CaMgSiO4 (Pnma): calculated and measured properties

### Formation energy
| source | value | notes |
|---|---|---|
| DFT-r2SCAN | -3.172 eV/atom | calculated |
| expt. | -2263.1 kJ/mol, or -3.3508 eV/atom | formation enthalpy, monticellite, 298 K |

### Volume
| source | value | notes |
|---|---|---|
| DFT-r2SCAN | 11.31 Å³/atom | calculated |
| expt. | 12.20 Å³/atom | diffraction |

### Density
| source | value | notes |
|---|---|---|
| DFT-r2SCAN | 3.28 g/cm³ | calculated |
| expt. | 3.046 g/cm³ | monticellite, 298 K |